DFT results

- Yb₄Sb₂O (I4/mmm): r2SCAN meta-GGA (remark: 4f levels left out) theoretical E_gap 0.90 eV
- CuAu₂ (C2/m): r2SCAN meta-GGA lowest optical-branch frequency at the BZ center (negative for an imaginary mode) 49.85 1/cm
- Zr₂CSb (P6₃/mmc): CHGNet 0.3.0 (machine-learned potential) cell volume per atom 18.3 Å^3/atom
- In2Al2As3Sb (R3m), +2% uniaxial strain along [1-100]: DFT (PBEsol) (remark: without LO-TO splitting) highest Γ-point phonon frequency 344 1/cm
- P₂SSe₂ (R3̄m), in the unit cell of As₂SSe₂: optB86b-vdW theoretical E_gap 0.00 eV
- LuAgSe₂ (P2/m): LAK (remark: doubtful: it includes the strain energy of another functional's geometry) E_form -1.31 eV atom⁻¹
- Ti3Cu (Pm-3n): DFT-LDA lowest optical-branch frequency at the BZ center (negative for an imaginary mode) 136.9 1/cm
- 1T-TiTe2 (P-3m1), +1.5% uniaxial strain along [1-100]: r²SCAN+D3(BJ) lattice constant a 3.820 angstrom, c 6.513 angstrom, ρ_calc 6.172 g/cm3, average distance from each atom to its closest neighbor 2.761 angstrom, smallest first-neighbour distance of tellurium 2.761 angstrom, distance from Te to its farthest first-shell neighbor 2.773 angstrom [lab value: unstrained TiTe2 (CdI2 type, P-3m1): density 6.26 g/cm³ (X-ray diffraction); unstrained TiTe2 (P-3m1): a = 3.777, c = 6.498 Å (diffraction structure refinement)]
- Y₂InSc₃O₆ (C2/m): MACE-MPA-0 (machine-learned potential) ω_max(Γ) of the simulation cell 546.3 1/cm, mixing energy relative to YScO₂ and InScO₂ in the R3̄m structure -2.512 meV/atom
- NaCuAl₂O₄ (R3̄m), superlattice, 1/1 stacking: DFT (PBEsol) E_form -2.25 eV atom⁻¹
- AgHg₂InTe₄ (I4̄2m): r2SCAN meta-GGA elastic constant C44 20.25 GPa, isotropic Poisson ratio (VRH) 0.346, longitudinal acoustic velocity (polycrystalline average) 2.970 km/s, speed of sound (shear waves, polycrystal) 1.439 km/s, Debye temperature from elastic constants 147.5 K
- Tl₅P₃S₃ (Pmm2): PET-OMat-S (machine-learned potential) Debye temperature from elastic constants 154.3 K
- TaNbCuAl₃ (R3m), uniaxially strained by +2% along [11̄00]: DFT (PBEsol) (remark: without LO-TO splitting) highest Γ-point phonon frequency 531 1/cm
- Na₃ScO₃ (Pm3̄m): r²SCAN0 theoretical E_gap 4.62 eV
- Hf4CoSi (I422), on the lattice of Ta4CoSi: HSE06 hybrid DFT theoretical E_gap 0.00 eV
- Rb₂TeO₄ (I4/mmm): r2SCAN meta-GGA electron effective mass m* 0.70 m0